Crystal; Symmetry; Method; Remark; Calculated electronic band gap [eV]; lab value
orthorhombic Cs₅GeAs₃; Pnma; r²SCAN; -; 0.95; -
orthorhombic AlHoO₃; Pnma; HSE06; 4f levels left out; 7.65; -
tetragonal SnHgCuAgSe₄; I-4; HSE06; -; 0.25; -
triclinic TiGe₈As₇Te₂₀; P1; HSE06; -; 0.72; -
rhombohedral Sb₂Se₂S; R-3m; HSE06; -; 0.36; Sb2Se2S (alloy, Pnma): band gap 1.25 eV (nanostructure, optical absorption)
Sm3Si6N11; P4bm; HSE06; 4f levels left out; 4.19; -
tetragonal SnBa₃N; P4/mmm; r²SCAN; -; 0.00; -
monoclinic NbInO₃; C2/m; HSE06; -; 2.47; -
Ba3Sn4Bi; Cmcm; r2SCAN+rVV10; -; 0.00; -
triclinic KSnSO₄F; P-1; PBE0; -; 5.82; -
Nowotny–Juza ZnLiAs; -; HSE06; -; 1.59; band gap 1.51 eV (300 K, optical absorption edge)
cadmium thiogallate (Ga₂CdS₄); -; HSE06; -; 3.31; band gap 3.44 eV (single crystal, photoelectric measurements)
monoclinic SnHgCu₂Te₃Se; Cm; HSE06; -; 0.30; -
tetragonal Ga₂SiTe; I-42d; DD-RSH-CAM with spin-orbit coupling; -; 1.28; -
orthorhombic Zn₂CdMg₂Se₅; Imm2; DD-r2SCANH with spin-orbit coupling; -; 2.98; -
orthorhombic ZnLaCsTe₃; Cmcm; HSE06; -; 2.27; band gap 2.12 eV (orthorhombic, approximate)